* orthorhombic ordered Mo0.5W0.5O3 (Amm2, orthorhombic), under biaxial strain of +0.8% in the (001) plane: PBE CBM effective mass 0.45 mₑ
* B2 CuPd: AM05 volume 12.8 Å3/atom; vs measured: volume = 13.34 Å³/atom (diffraction)
* Fe2Ni3Zn (P4/mmm): LDA magnetic moment 0.00 μ_B/atom
* tetragonal KScZr2O6 (I-42m, tetragonal): MACE-MPA-0 (machine-learned potential) volume 13.3 Å3/atom
* rhombohedral ZrSn3S8 (R-3m, rhombohedral), under biaxial strain of -0.75% in the (0001) plane: PET-OMat-S+D3(BJ) (machine-learned potential) volume 22.7 Å3/atom
* orthorhombic Na3LiZn2S4 (Imm2, orthorhombic): HSE06@PBE calculated Eg 2.52 eV
* rhombohedral EuCd (R-3m, rhombohedral): PBEsol (remark: doubtful) density of states within about 0.2 eV of the Fermi energy 1.685 states/eV per atom, spin polarisation near the Fermi level 48.37 %
* cubic AuSn2 (Fm-3m, cubic): PBEsol lowest zone-center optical phonon frequency (negative if imaginary) 106.2 cm⁻¹
* HfTa2NbN4 (P3m1), P3m1 order with 20% unlike pairs: r2SCAN density of states within about 0.4 eV of the Fermi energy 0.218 states/eV per atom
* monoclinic SnSi4C (Cm, monoclinic), under biaxial strain of -2.25% in the (010) plane: PBE density of states within about 0.4 eV of the Fermi energy 0.110 states/eV per atom, energy relative to the unstrained structure 12.38 meV/atom, avg. in-plane stress (+ = tension) -4.529 GPa
* rhombohedral ScGa2AlO6 (R3, rhombohedral), under biaxial strain of +3% in the (0001) plane: r²SCAN+rVV10 calculated Eg 3.69 eV
* InGaN2 (Cm): PBE+D3(BJ) calculated minimum direct energy gap 0.487 eV; vs measured: In0.5Ga0.5N (alloy, wurtzite, P63mc): band gap = 1.75 eV (film, 295 K, optical absorption)
* InGaSeTe (R3m), +1.2% biaxial strain in the (0001) plane: PBE+D3(BJ) volume 30.0 Å3/atom
* C15 Au2Na: PBEsol density of states within about 0.2 eV of the Fermi energy 0.232 states/eV per atom
* PdHgPb4 (I422), +1% uniaxial strain along [001]: AM05 density of states within about 0.2 eV of the Fermi energy 0.404 states/eV per atom, energy relative to the unstrained structure 0.321 meV/atom, applied uniaxial stress (σ > 0 for tension) 0.450 GPa
* rhombohedral BN: rVV10 single-crystal elastic constant C33 36.69 GPa, single-crystal elastic constant C44 5.09 GPa, Poisson's ratio (Voigt–Reuss–Hill average) 0.221; vs measured: BN (cubic, F-43m): Poisson's ratio = 0.15
* trigonal In5AlN5P (P3m1, trigonal): MACE-MPA-0 (machine-learned potential) G_VRH 35.57 GPa, isotropic Young's modulus in the Voigt–Reuss–Hill (VRH) scheme 96.22 GPa, single-crystal elastic constant C11 158.4 GPa, single-crystal elastic constant C12 74.28 GPa, single-crystal elastic constant C13 79.90 GPa, single-crystal elastic constant C33 201.2 GPa
* HfSi3O8 (P2), +1.5% biaxial strain in the (001) plane, other dimensions held: PBE CBM effective mass 0.46 mₑ
* tetragonal Ba2Zr6BCl17 (I4/m, tetragonal): PET-MAD-S 1.6 (machine-learned potential) volume 26.1 Å3/atom; vs measured: volume = 25.01 Å³/atom (diffraction)
* Nb: PBE a 3.308 Å, mass density 8.525 g/cc, mean nearest-neighbour (NN) spacing 2.865 Å; vs measured: a = 3.294 Å (bcc, 293 K, X-ray diffraction), density = 8.6 g/cm³ (fibre)
* FeBi2Se4, 2D form, biaxial in-plane strain ε = +1.5%: revPBE magnetic moment 0.57 μ_B/atom
* rhombohedral ordered In1.5Al0.5O3 (R3, rhombohedral), under biaxial strain of -2% in the (10-10) plane: LDA CBM effective mass 0.23 mₑ
* tetragonal B4SbAs2P (P-42m, tetragonal): PBE+D3(BJ) (remark: doubtful: it includes the strain energy of another functional's geometry) E_form 0.05 eV/atom
* wurtzite MgO, under biaxial strain of -1% in the (10-10) plane: rigid-ion Morse (force field) energy relative to the unstrained structure 0.755 meV/atom, avg. in-plane stress (+ = tension) -0.993 GPa